Computed values

Within r2SCAN, tetragonal SnBi (100) in I-4m2 (thickness t = 15.5 Å) is found to have a work function of 4.2 eV.

Within vdW-DF-cx, a substitutional Nb impurity at the Zr site in monoclinic ZrTi2N3 in C2/m (1 out of 5) is found to have a near-Fermi-level density of states (DOS, window half-width ≈ 0.4 eV) of 0.425 states/eV per atom.

Within PBEsol, a neutral vacant Hf site (site 2 of 2) in tetragonal Hf3ZrO8 in I-42m (24-atom supercell) (remark: doubtful: the moment doesn't fit the electron count, so bands are partly filled on this k-mesh) is found to have a total magnetization of the cell of 1.895 μ_B and a maximum local spin moment of 0.416 μ_B.

A substitutional Fe impurity at the Ni site in tetragonal nickel monoaluminide in P4/mmm (25% Fe doping, -1% biaxial strain in the (001) plane) was studied in PBE, where its cell length a equals 2.864 angstrom, its c-axis length equals 2.922 angstrom, its mean dopant–neighbour distance over the 8 closest atoms equals 2.497 angstrom and its relative change in volume per atom equals -0.590 %.

Within AM05, a neutral vacant Hf site in cubic hafnium orthosilicate in F-43m (relative to the pure elements, supercell of 24 atoms) (remark: doubtful: it includes the strain energy of another functional's geometry) is found to have a defect formation enthalpy ΔH_f of 18.3 eV.

monoclinic SnGeTe2 in Cm was studied in HSE06@PBE, where its computed electronic band gap equals 0.7 eV.

A substitutional As impurity at the Te site (next to 1 Bi and 2 Sb) in a sheet of Bi2Sb2SeTe5 (As doping level: 20%) was studied in SCAN (remark: doubtful), where its work function equals 5.2 eV.

A neutral vacant Sb site (site 3 of 3) in a sheet of ScSb3Se2Te4 (20-atom supercell) was studied in HSE06 (remark: doubtful), where its conduction band minimum below the vacuum level equals 5.1 eV.

Within PBEsol, trigonal lutetium trifluoride (10-10) in P-3m1 (thickness t = 10.1 Å) is found to have a surface energy of 0.4 J m-2.

A substitutional vanadium impurity at the Ti site in tetragonal TiAu2 in I4/mmm (1 out of 9) was studied in PBEsol, where its near-Fermi-level density of states (DOS, window half-width ≈ 0.4 eV) equals 0.710 states/eV per atom, its DOS spin polarization near E_F equals 24.56 %, its total magnetization of the cell equals 3.78 μ_B and its maximum local spin moment equals 1.830 μ_B.

Within PBEsol, triclinic Cu5SbAsO10 in P1 is found to have a net magnetic moment μ of 0.2 Bohr magnetons per atom.

In the lab, Al (Fm-3m) shows a volume of 16.41 Å³/atom (diffraction). hcp aluminum in P63/mmc was studied in PBE, where its atomic volume equals 17 A^3/atom.

Within SevenNet-l3i5 (machine-learned potential), Ta2AsP in Imm2 is found to have a Hill-averaged shear modulus G_H of 88.06 GPa and a Hill Young's modulus E_H of 228.0 GPa.

The (11-20) surface of In3As2Sb in P3m1 (8.8 Å film) was studied in PBEsol, where its conduction band minimum below the vacuum level equals 4.0 eV.

Within LDA, tetragonal Ir3Rh (100) in I4/mmm (thickness t = 5.7 Å) is found to have a near-Fermi-level density of states (DOS, window half-width ≈ 0.2 eV) of 1.298 states/eV per atom.

Within PBEsol, orthorhombic CoCuSi2 (010) in Pmn21 (thickness t = 10.4 Å) is found to have a work function of 4.8 eV.

Within PBEsol, α-lead(II) fluoride (010) in Pnma (thickness t = 3.9 Å) is found to have an ionization energy of 6.9 eV.

Within vdW-DF2, a freestanding sheet of monoclinic WMoTe4 in Cm (thickness of 2 layers) (remark: doubtful) is found to have an ionization energy of 5.0 eV.

orthorhombic CoAuSi2 (100) in Pmn21 (thickness t = 5.2 Å) was studied in r2SCAN, where its near-Fermi-level density of states (DOS, window half-width ≈ 0.2 eV) equals 0.444 states/eV per atom.

monoclinic NbWSe3S in Cm was studied in PBE+D3(BJ), where its ΔE_f equals -0.8 eV/atom.

Sc5InN6 in C2/m was studied in PBE, where its atomic volume equals 12 A^3/atom.

tetragonal CaCo2As2 (101) in I4/mmm (thickness t = 11.2 Å) was studied in LDA, where its computed electronic band gap equals 0.0 eV.

orthorhombic Pt2SiGe in Pmc21 was studied in r2SCAN, where its near-Fermi-level density of states (DOS, window half-width ≈ 0.4 eV) equals 0.230 states/eV per atom.

A freestanding sheet of 2H-WSSe (layer count 1) was studied in PBE (remark: doubtful), where its conduction band minimum below the vacuum level equals 3.9 eV.